Simulation summary

We ran r²SCAN+rVV10 on CuSe2Br [P2_1/c] and found that its V/N is 25.0 Å³ per atom.

We ran DFT (PBEsol) on YFeSi [P4/nmm] and found that its V/N is 17.1 Å³ per atom.

We ran PBE0 on Rb2LiInF6 [Fm-3m] and found that its V/N is 15.1 Å³ per atom.

When Rb2Au3As2 [P-3m1] is calculated with r²SCAN+rVV10, the V/N is 32.4 Å³ per atom.

When LaRe2Si2C [P4/mmm] (nonmagnetic calculation) is calculated with DFT (r2SCAN), the V/N is 15.7 Å³ per atom.

As measured, (C12H8Cl)Cl (P-1) has a volume of 10.75 Å³/atom (125 K, diffraction). When (C12H8Cl)Cl [P-1] is calculated with r²SCAN+D4, the V/N is 10.8 Å³ per atom.

We ran DFT (r2SCAN) on double perovskite La2CoFeO6 [P21/c] and found that its V/N is 11.8 Å³ per atom.

When Na2VF4 [Cmmm] is calculated with DFT (r2SCAN), the V/N is 13.9 Å³ per atom.

When KNaSr3Sn2 [R3m] is calculated with DFT (r2SCAN), the V/N is 37.6 Å³ per atom.

Measurements on LiFeBO3 (P21/c) find a volume of 9.70 Å³/atom (293 K, diffraction). When monoclinic LiFeBO3 is calculated with r²SCAN+U, the V/N is 9.8 Å³ per atom.

We ran DFT (r2SCAN) on FeNiP4 [P2_1] and found that its V/N is 13.2 Å³ per atom.

We ran DFT (r2SCAN) on PrMg2PdPb [I4/mmm] and found that its V/N is 23.4 Å³ per atom.